Computed values

crystal  space group  method  cell volume per atom [Å³ per atom]  lab value
CsI₅Th₂  P1̄  r2SCAN+rVV10  42  -
AcAsSe₄Sr₄  P2₁/m  r2SCAN+rVV10  31  -
molybdenum digermanide (MoGe₂)  C2/m  DFT (LDA)  16  MoGe2 (Pnma): volume 15.65 Å³/atom (diffraction)
actinium oxide (Ac₂O₃)  R3̄c  DFT-HSE06  20  Ac2O3 (P-3m1): volume 18.16 Å³/atom (diffraction)